PBEsol run on orthorhombic Ag5CuSn2 (space group Pmm2, #25) finished: N(E) within ~0.2 eV of EF = 0.288 states/eV per atom
LDA run on InAlPSb (space group P3m1), -3% biaxial strain in the (11-20) plane finished: N(E) within ~0.2 eV of EF = 0.102 states/eV per atom
PBE run on rhombohedral HfNbN2 (space group R-3m, #166) finished: N(E) within ~0.2 eV of EF = 0.343 states/eV per atom, average Fermi velocity = 8.223 10⁵ m/s
r2SCAN run on Ni3Fe (space group C2/m), +1% biaxial strain in the (001) plane finished: N(E) within ~0.2 eV of EF = 1.023 states/eV per atom, average Fermi velocity = 3.009 10⁵ m/s, spin polarisation of the electronic states near the Fermi level = -71.57 %, maximum local spin moment = 3.049 μ_B [lab value: unstrained Ni3Fe (Pm-3m): ordered moment = 2.75 μB (for Fe, neutron diffraction)]
r2SCAN run on hexagonal Ti6GaPb (space group P-6m2, #187), +3% uniaxial strain along [11-20] finished: N(E) within ~0.2 eV of EF = 0.819 states/eV per atom, strain energy per atom = 3.049 meV/atom, applied uniaxial stress (σ > 0 for tension) = 2.237 GPa
PBEsol run on tetragonal CoRuAl2 (space group P4/mmm, #123), at 6 GPa finished: N(E) within ~0.2 eV of EF = 0.529 states/eV per atom, average Fermi velocity = 4.094 10⁵ m/s
PBEsol run on cubic Yb (space group Im-3m, #229) finished: N(E) within ~0.2 eV of EF = 2.122 states/eV per atom, average Fermi velocity = 1.215 10⁵ m/s
PBE run on tetragonal ZrMnAuIn (space group P4mm, #99), +3% biaxial strain in the (110) plane, other dimensions held finished: N(E) within ~0.2 eV of EF = 0.789 states/eV per atom, average Fermi velocity = 3.394 10⁵ m/s, spin polarisation of the electronic states near the Fermi level = -47.77 %, maximum local spin moment = 3.373 μ_B, ⟨σ∥⟩ (tension positive) = 5.137 GPa
rSCAN run on hexagonal HfTaN2 (space group P-6m2, #187), at 8 GPa finished: N(E) within ~0.2 eV of EF = 0.306 states/eV per atom, average Fermi velocity = 5.099 10⁵ m/s
PBEsol run on hexagonal WN (space group P-6m2, #187), on the lattice of NbN finished: N(E) within ~0.2 eV of EF = 0.538 states/eV per atom, average Fermi velocity = 6.657 10⁵ m/s
PBE run on PbBi (space group P-6m2) finished: N(E) within ~0.2 eV of EF = 0.587 states/eV per atom, average Fermi velocity = 10.91 10⁵ m/s
r2SCAN run on rhombohedral TiAl (space group R-3m, #166) finished: N(E) within ~0.2 eV of EF = 1.042 states/eV per atom
vdW-DF-cx run on monoclinic ZnNS3 (space group C2/m, #12) (remark: doubtful) finished: N(E) within ~0.2 eV of EF = 0.146 states/eV per atom
rev-vdW-DF2 run on Ta2TiC3 (space group P-3m1), -3.6% uniaxial strain along [0001] finished: N(E) within ~0.2 eV of EF = 0.317 states/eV per atom
PBE run on cubic NiPt (space group Pm-3m, #221) finished: N(E) within ~0.2 eV of EF = 1.743 states/eV per atom
PBEsol run on TiNbRu2 (space group P4/mmm) finished: N(E) within ~0.2 eV of EF = 0.753 states/eV per atom, average Fermi velocity = 3.534 10⁵ m/s